First-principles data

Formula; Symmetry; Theory; Result; measured
bismuth niobate (BiNbO₄); #15; DFT-r2SCAN; "calculated smallest valence-to-conduction band separation at the same k-point 2.94 eV; calculated band gap in the presence of spin-orbit coupling 2.37 eV"; "BiNbO4 (phase not stated): band gap = 2.6 eV; BiNbO4 (P-1): optical gap = 3.36 eV (at an unstated temperature, by diffuse reflectance, on a polycrystal)"
Au₄BiSb; #38; DFT-r2SCAN; "unscreened Drude plasma energy 5.25 eV; smallest principal Drude plasma energy ħω_p 4.64 eV; energy of the lowest plasmon mode 10.76 eV; localized surface plasmon resonance quality factor −ε1/ε2 at 633 nm 0.42; solar absorptivity of the opaque material 34 %; visible light transmittance of a 10 nm film 23 %"; -